Simulation summary

* orthorhombic GeAsSe [No. 52]: HSEsol volume 26 Å³/atom [measured: volume = 24.94 Å³/atom (diffraction)]
* tetragonal NaInTe2 [No. 140]: r²SCANh volume 32 Å³/atom [measured: volume = 31.53 Å³/atom (diffraction)]
* triclinic CH4O2Se [No. 2]: r²SCAN+rVV10 volume 10 Å³/atom
* trigonal thallous selenide [No. 157]: r²SCAN+rVV10 shear modulus 9 GPa, Young's modulus 24 GPa
* tetragonal ThScSb [No. 129]: r²SCAN+rVV10 volume 27 Å³/atom
* orthorhombic ScCr2B4 [No. 71]: r2SCAN density 4.86 g/cm³, energy above competing phases 73 meV/atom, cohesive energy 5.66 eV/atom, states at Fermi level 0.28 per eV per atom
* hexagonal Na3CeCl7 [No. 186], no spin: r²SCAN+rVV10 formation energy -2.2 eV/atom
* Pr3CBr5 [P-1]: r²SCAN+rVV10 density 4.98 g/cm³, energy above competing phases -5 meV/atom